{"formula": "In7N2P3As2", "sg": "Cm, no. 8", "case": "-1.5% biaxial strain in (010), no Poisson relaxation", "xc": "DFT-PBEsol", "mean nearest-neighbour (NN) spacing [Å]": 2.364, "shortest As–neighbor distance in the first coordination shell [Å]": 2.562, "maximum distance from As to its first-shell neighbors [Å]": 2.607}
{"formula": "niccolite (nickel arsenide)", "case": "initial structure: P63/mmc", "xc": "DFT-PBE", "computed bandgap energy [eV]": 0.0, "observed": "band gap 0 eV (niccolite, metallic, no gap)"}
{"formula": "ZrNbCN", "sg": "R3m, no. 160", "xc": "rev-vdW-DF2", "DOS within ~0.2 eV of E_F [states/eV per atom]": 0.323, "Fermi velocity averaged over the Fermi surface [10⁵ m/s]": 6.804}
{"formula": "CrPSe4", "case": "atomically thin sheet, biaxially strained in plane by -2.4%", "xc": "DFT-PBEsol", "electron affinity (EA) [eV]": 5.0}
{"formula": "Cd4TeO7", "sg": "F-43m, no. 216", "xc": "SevenNet-l3i5 (machine-learned potential)", "wavenumber of the lowest-lying optical phonon at the Brillouin zone centre (negative if imaginary) [cm^-1]": -30.23}
{"formula": "ZrNbN2", "sg": "Amm2, no. 38", "xc": "DFT (r2SCAN)", "ρ_calc [g/cc]": 7.794, "mean nearest-neighbour (NN) spacing [Å]": 2.231}
{"formula": "RuCo", "sg": "C2/m, no. 12", "case": "uniaxial [010] strain of +2.25%", "xc": "DFT-PBEsol", "DOS within ~0.2 eV of E_F [states/eV per atom]": 1.301, "Fermi velocity averaged over the Fermi surface [10⁵ m/s]": 3.012, "spin polarization near the Fermi level [%]": 6.28, "largest atomic spin magnetic moment [Bohr magnetons]": 1.002}
{"formula": "hafnium silicate", "sg": "F-43m, no. 216", "xc": "LAK", "remark": "doubtful: it includes the strain energy of another functional's geometry", "formation energy per atom [eV/atom]": -3.3, "observed": "HfSiO4 (I41/amd): formation enthalpy -3.542 eV/atom (powder, 298 K, drop solution calorimetry)"}
{"formula": "Mn3Co3Al2N2", "sg": "Pmmm, no. 47", "xc": "DFT-PBE", "DOS within ~0.2 eV of E_F [states/eV per atom]": 0.778, "spin polarization near the Fermi level [%]": -2.56, "largest atomic spin magnetic moment [Bohr magnetons]": 0.927}
{"formula": "monoclinic LiYO2", "case": "uniaxial [010] strain of -1.2%", "xc": "DFT-PBEsol", "maximum distance from Y to its first-shell neighbors [Å]": 2.329, "avg. transverse strain ε_T [%]": 0.474}
{"formula": "PbGe", "sg": "F-43m, no. 216", "case": "uniaxial [111] strain of -0.8%", "xc": "PET-OMAD-S (machine-learned potential)", "strain energy E_s [meV atom⁻¹]": 0.331, "uniaxial stress σ (positive in tension) [GPa]": -0.394}
{"formula": "GeSi2O6", "sg": "C222", "case": "+1.6% biaxial strain in the (010) plane", "xc": "PBEsol+D3(BJ)", "m_e* [m0]": 0.58}
{"formula": "pyrochlore lanthanum dititanate", "case": "(110)-plane biaxial strain: +1%", "xc": "HSEsol", "computed direct band gap [eV]": 4.305, "observed": "unstrained La2Ti2O7 (monoclinic perovskite, P21): band gap 3.8 eV"}
{"formula": "Pb2ZrSnO6", "sg": "Amm2, no. 38", "case": "-3% biaxial strain in (100), no Poisson relaxation", "xc": "DFT (LDA)", "computed bandgap energy [eV]": 2.7}
{"formula": "BiSbTe3", "case": "sheet", "xc": "DFT-PBE", "remark": "doubtful", "directionally averaged hole effective mass (harmonic mean) [m0]": 0.498}
{"formula": "iron platinum", "sg": "R-3m, no. 166", "xc": "revTPSS", "DOS within ~0.2 eV of E_F [states/eV per atom]": 0.765, "Fermi velocity averaged over the Fermi surface [10⁵ m/s]": 4.519, "spin polarization near the Fermi level [%]": -52.09, "largest atomic spin magnetic moment [Bohr magnetons]": 2.894, "observed": "FePt (CuAuI type, P4/mmm): ordered moment 2.8 μB (for Fe, 300 K, atomically ordered)"}
{"formula": "Li2NbBiO6", "sg": "R-3", "case": "-0.75% uniaxial strain along [0001]", "xc": "DFT-PBEsol", "avg. transverse strain ε_T [%]": 0.248}
{"formula": "MnPt5Ni6", "sg": "P4/mmm, no. 123", "case": "(001)-plane biaxial strain: -1%", "xc": "DFT-PBEsol", "atomic volume [A^3/atom]": 13}
{"formula": "BaMoP2O8", "sg": "C2/m", "case": "+1.6% biaxial strain in the (001) plane, other dimensions held", "xc": "DFT-PBEsol", "strain energy E_s [meV atom⁻¹]": 3.399, "average in-plane normal stress (+ tensile, − compressive) [GPa]": 2.828}
{"formula": "YSc4GaN6", "sg": "Cm, no. 8", "xc": "r2SCAN+rVV10", "directionally averaged hole effective mass (harmonic mean) [m0]": 0.561}
{"formula": "Sr2HfRuO6", "sg": "I4/m", "case": "+2.4% uniaxial strain along [100]", "xc": "SCAN", "computed bandgap energy [eV]": 0.0}
{"formula": "CaZn2", "sg": "Imma, no. 74", "xc": "PBE+D3", "DOS within ~0.4 eV of E_F [states/eV per atom]": 0.540}
{"formula": "TaNb2C3", "sg": "Immm, no. 71", "case": "uniaxial [001] strain of -0.75%", "xc": "DFT (r2SCAN)", "atomic volume [A^3/atom]": 11}
{"formula": "2H-indium arsenide", "xc": "DFT-PBE", "incompressibility [GPa]": 48, "observed": "InAs (4-coordinated, F-43m): bulk modulus 59.2 GPa"}